| crystal | space group | expt. | method | calculated energy gap [eV] |
|---|---|---|---|---|
| LiTaNi<sub>2</sub>Sb<sub>2</sub> (lithium tantalum nickel antimonide) | #160 | - | DFT-PBEsol | 0.00 |
| CuBr | Pa-3 | CuBr (F-43m): band gap 2.94 eV (298 K) | DFT-HSE06 | 1.76 |
| Zr<sub>2</sub>N<sub>2</sub>S | #164 | Zr2N2S (P63/mmc): optical gap 2.9 eV (film, nanostructure, 99 nm, ellipsometry) | DFT-HSE06 | 1.43 |
| Ce3PbB | Pm-3m | - | DFT-r2SCAN | 0.00 |